r2SCAN+rVV10 predicts that orthorhombic Pb₂Rb₂Te₃ (Pnma) has a magnetic moment per atom of 0.0 Bohr magnetons per atom. r2SCAN+rVV10 gives rhombohedral ordered Cd₀.₇₅Zn₀.₂₅Te (R3m) a magnetic moment per atom of 0.0 Bohr magnetons per atom. r2SCAN gives alpha-NaFeO2-type HfSrN₂ (R3̄m) a magnetic moment per atom of 0.0 Bohr magnetons per atom. HSE06 predicts that monoclinic Lu₂O₄ (C2/m) has a magnetic moment per atom of 0.0 Bohr magnetons per atom. r2SCAN predicts that orthorhombic MgYO (Cmce) has a magnetic moment per atom of 0.0 Bohr magnetons per atom. r2SCAN predicts that triclinic InMg₇Ag₂₄F₄₈ (P1̄) (remark: the magnetic order is undecided) has a magnetic moment per atom of 0.1 Bohr magnetons per atom. r2SCAN predicts that cubic IrBa₂O₆ (Fm3̄m) has a magnetic moment per atom of 0.1 Bohr magnetons per atom. PBEsol predicts that rhombohedral NbUC₂ (R3̄m) has a magnetic moment per atom of 0.0 Bohr magnetons per atom. r2SCAN gives tetragonal sodium orthovanadate (I4̄2m) a magnetic moment per atom of 0.0 Bohr magnetons per atom. HSE06 gives Fe2SiO4 (Pnma) a magnetic moment per atom of 0.0 Bohr magnetons per atom. r2SCAN+rVV10 gives orthorhombic HfLi₂Se₂S (Immm) a magnetic moment per atom of 0.0 Bohr magnetons per atom. HSE06 gives Mg4HgS5 (R3m) a magnetic moment per atom of 0.0 Bohr magnetons per atom. r2SCAN predicts that Be15PbSi16As32 (I-4) has a magnetic moment per atom of 0.0 Bohr magnetons per atom. r2SCAN gives orthorhombic Ga₆Ni₆Mg (Immm) (remark: the magnetic order is undecided) a magnetic moment per atom of 0.0 Bohr magnetons per atom. r2SCAN gives monoclinic Al₁₆Ga₈In₇CuO₄₈ (C2) (remark: the magnetic order is undecided) a magnetic moment per atom of 0.0 Bohr magnetons per atom. r2SCAN+U gives calcite-type vanadium borate a magnetic moment per atom of 0.4 Bohr magnetons per atom. When VBO3 (R-3c) is measured, the saturation moment per atom is 0.362 μB (single crystal, static magnetisation). r2SCAN+rVV10 gives tetragonal ordered CaTe₀.₇₅S₀.₂₅ (P4/mmm) a magnetic moment per atom of 0.0 Bohr magnetons per atom. PBEsol gives tetragonal Nb₅Te₄ (I4/m) a magnetic moment per atom of 0.0 Bohr magnetons per atom. r2SCAN+rVV10 predicts that tetragonal Sn₆Co₄Nd (I4̄2m) (remark: 4f moments left out) has a magnetic moment per atom of 0.2 Bohr magnetons per atom. r2SCANh predicts that orthorhombic V₂HfO₆ (Pbcn) (remark: the magnetic order is undecided) has a magnetic moment per atom of 0.2 Bohr magnetons per atom. r2SCAN+rVV10 gives orthorhombic Ba₂As₂S₅ (Pca2₁) a magnetic moment per atom of 0.0 Bohr magnetons per atom. PBEsol predicts that AlGeO3 (P-31m) has a magnetic moment per atom of 0.0 Bohr magnetons per atom. r2SCAN gives L12 Ni₃Fe (Pm3̄m) a magnetic moment per atom of 1.3 Bohr magnetons per atom. In experiments on it, the saturation moment per atom is 1.2 μB (Cu3Au type, ordered, approximate). r2SCAN gives tetragonal Ni₂LaGeAs (P4/nmm) a magnetic moment per atom of 0.0 Bohr magnetons per atom. r2SCAN gives cubic zirconium vanadate (Pa3̄) a magnetic moment per atom of 0.0 Bohr magnetons per atom. HSE06 predicts that rhombohedral Cu₁₆Gd₁₅LaO₄₈ (R32) (remark: the magnetic order is undecided) has a magnetic moment per atom of 0.1 Bohr magnetons per atom. r2SCAN gives Tm7Ta8MnC16 (P-1) (remark: 4f moments left out; the magnetic order is undecided) a magnetic moment per atom of 0.0 Bohr magnetons per atom. r2SCAN gives tetragonal SnTi₂CaO₆ (I4mm) a magnetic moment per atom of 0.0 Bohr magnetons per atom. r2SCAN predicts that Sr5O4 (I4/m) has a magnetic moment per atom of 0.0 Bohr magnetons per atom. r2SCAN predicts that orthorhombic CoK₂O₄ (Pnma) has a magnetic moment per atom of 0.0 Bohr magnetons per atom. HSE06 predicts that rhombohedral ScYN₂ (R3̄m) has a magnetic moment per atom of 0.0 Bohr magnetons per atom. HSE06 predicts that tetragonal ordered Sr₀.₂₅Ca₀.₇₅O (I4/mmm) has a magnetic moment per atom of 0.0 Bohr magnetons per atom.